With MEAM (force field), we obtain for intermetallic MoPt5 in Cm, no. 8 (biaxial ε_∥ = +2%, (001) plane) a cell volume per atom of 15 Å^3/atom. With DFT (PBEsol), we obtain for YScBN3 in Imm2, no. 44 a cell volume per atom of 12 Å^3/atom. With DFT (PBEsol), we obtain for InGaO3 (indium gallium oxide) in R3c, no. 161 a cell volume per atom of 11 Å^3/atom. Measurements on InGaO3 (P63/mmc) find a volume of 11.42 Å³/atom (diffraction). Calculations on Ag2CuSn in Pmn21 with MACE-MPA-0 (machine-learned potential) yield a cell volume per atom of 18 Å^3/atom. Calculations on Mo4SSe3Te4 in P3m1 (+1.6% biaxial strain in the (0001) plane) with PBE+D3(BJ) yield a cell volume per atom of 22 Å^3/atom. Calculations on ordered In0.75Ga0.25Se in I-42m, no. 121 with r2SCAN meta-GGA yield a cell volume per atom of 27 Å^3/atom. Calculations on cubic InN with DFT (PBEsol) yield a cell volume per atom of 16 Å^3/atom. In the lab, InN (P63mc) shows a volume of 15.39 Å³/atom (diffraction). Calculations on CdV2O6 (cadmium vanadium oxide) in Fm-3m, no. 225 (under an applied pressure of 10 GPa) with MACE-MPA-0 (machine-learned potential) yield a cell volume per atom of 11 Å^3/atom. Experiment gives CdV2O6 (C2/m) at ambient pressure a volume of 12.01 Å³/atom (diffraction). Calculations on ThB12 (thorium boride) in Fm-3m, no. 225 with r2SCAN meta-GGA yield a cell volume per atom of 8 Å^3/atom. With PET-OMAD-S (machine-learned potential), we obtain for In2B3N3Sb2 in Cm (at 5 GPa) a cell volume per atom of 14 Å^3/atom. With r2SCAN meta-GGA, we obtain for LuScO3 (lutetium scandium oxide) in P3m1, no. 156 a cell volume per atom of 12 Å^3/atom. Calculations on Ba2SrTi3O9 in P4mm (+1.6% biaxial strain in the (001) plane) with DFT-LDA yield a cell volume per atom of 12 Å^3/atom.